Within B3PW91, ordered Cd0.75Hg0.25S (space group P3m1) (in the Cd3HgSe4 lattice) is found to have a calculated band gap of 1.4 eV.
Within DFT-PBE, HgNa2I4 (space group I-4) (+2% biaxial strain in (001), no Poisson relaxation) is found to have a calculated band gap of 2.4 eV.
Within DFT-PBEsol, Nb3BaO6 (space group R3m) is found to have a calculated band gap of 0.0 eV.
Within DFT-PBE, ZnGaScO4 (space group Imma) is found to have a calculated band gap of 2.8 eV.
GeSe (space group Pnma) (on the lattice of SnSe) was studied in DFT (LDA), where its calculated band gap equals 0.8 eV. In the lab, unstrained GeSe (orthorhombic, Pnma) shows a band gap of 1.14 eV (single crystal).
ordered PtS0.5Se0.5Te (space group Pm) (biaxial ε∥ = -1%, (001) plane) was studied in rev-vdW-DF2, where its calculated band gap equals 0.0 eV.
Cu2NiCoTi4 (space group P4mm) was studied in DFT (LDA), where its calculated band gap equals 0.0 eV.
pyrochlore Hf2Y2O7 (space group Fd-3m) (+2% strain applied along the [001] axis) was studied in DFT-HSE06, where its calculated band gap equals 4.9 eV.
ordered Si0.5Ge0.5 (space group P-6m2) was studied in DFT-HSE06, where its calculated band gap equals 1.0 eV. Experiment gives Si0.5Ge0.5 (alloy, amorphous) an optical gap of 1.43 eV (film, hydrogenated a-Si,Ge:H, about 50 at.% Ge, magnetron sputtered, Tauc plot).
Within HSE06@PBE, ordered Hf0.25Zr0.75O2 (space group P-4m2) (-0.8% strain applied along the [001] axis) is found to have a calculated band gap of 6.1 eV.
Within GW (G0W0 from PBE), 4H-SiC (space group P6_3mc) (+3% strain applied along the [0001] axis) is found to have a calculated band gap of 2.8 eV. Experiment gives unstrained SiC (4H, P63mc) a band gap of 3.3 eV.
Within DFT (LDA), marcasite-type OsP2 (space group Pnnm) (-2% uniaxial strain along [100]) is found to have a calculated band gap of 0.8 eV. In the lab, unstrained OsP2 (Pnnm) shows a band gap of 1.2 eV (powder, 300 K, optical reflectance).